HgNaKTe₂ (space group I4̄m2, No. 119) by PET-OMat-S (machine-learned potential) → cell volume per atom 34.8 Å^3/atom
GaAl₃N₂Bi₂ (space group Cmm2, No. 35) by r2SCAN → cell volume per atom 19.9 Å^3/atom
GaAu₂Mn (space group Fm3̄m, No. 225) by PBEsol → cell volume per atom 15.8 Å^3/atom
ZnFeY₂C (space group P4/mmm, No. 123), [110] axis strained uniaxially by +3.6% by AM05 → cell volume per atom 17.6 Å^3/atom
Sr₃BaSbBr₅ (space group Imm2, No. 44), (010) plane strained biaxially by -2.4% by BEEF-vdW → cell volume per atom 38.2 Å^3/atom
PtScLi (space group P2₁/m, No. 11) by r2SCAN+SOC → cell volume per atom 16.9 Å^3/atom
tungsten trioxide (space group Pnma, No. 62) by HSE06 (remark: doubtful) → cell volume per atom 13.5 Å^3/atom [measured: WO3 (P21/c): volume = 13.24 Å³/atom (diffraction)]
MgLiKSe₂ (space group I4̄m2, No. 119) by vdW-DF-cx → cell volume per atom 25.4 Å^3/atom
Ti2Sn3C5 (space group P3m1) by r2SCAN-L → cell volume per atom 14.8 Å^3/atom
BiSbTe₅ (space group Cm, No. 8) by LDA → cell volume per atom 34.4 Å^3/atom
Pb3SnSeTe3 (space group P4/mmm), +3% biaxial strain in the (001) plane by GAM → cell volume per atom 38.6 Å^3/atom
Ca2PdSi (space group Amm2) by rev-vdW-DF2 → cell volume per atom 24.5 Å^3/atom